Simulation summary

Within DFT-PBE, VGe3 (space group Pm-3n) (+0.75% uniaxial strain along [111]) is found to have a near-Fermi-level density of states (DOS, window half-width ≈ 0.2 eV) of 0.538 states/eV per atom and a highest spin moment of any atom of 1.396 μB.
Within WC, Sr2TiPbO6 (space group Fm-3m, No. 225) is found to have a bulk modulus K of 153 GPa.
Within DFT-PBEsol, Ba2ZnSb2 (space group Ibam, No. 72) ((001) biaxial strain, ε = +1%) is found to have a V/N of 35.2 Å^3/atom. Experimentally, unstrained Ba2ZnSb2 (Ibam) has a volume of 35.37 Å³/atom (200 K, diffraction).
Ce3In (space group Pm-3m, No. 221) was studied in PET-OMat-S (machine-learned potential), where its V/N equals 28.3 Å^3/atom.
Within DFT-PBEsol, Si2GeO6 (space group C2, No. 5) (+2.25% (001) biaxial strain, out-of-plane dimension fixed) is found to have a mean NN distance of 1.651 Å.
Within PET-OMAD-S+D3(BJ) (machine-learned potential), ordered Cd0.75Zn0.25S (space group P-43m, No. 215) (strained +1.5% in shear between [001] and [110]) is found to have a strain-induced change in total energy of 0.452 meV/atom and a shear stress τ of 0.432 GPa.
Ni4SiGe3 (space group Pm) was studied in DFT (r2SCAN), where its near-Fermi-level density of states (DOS, window half-width ≈ 0.2 eV) equals 0.279 states/eV per atom.
K4CrPtF12 (space group R-3m, No. 166) was studied in MACE-MPA-0 (machine-learned potential), where its V/N equals 17.6 Å^3/atom.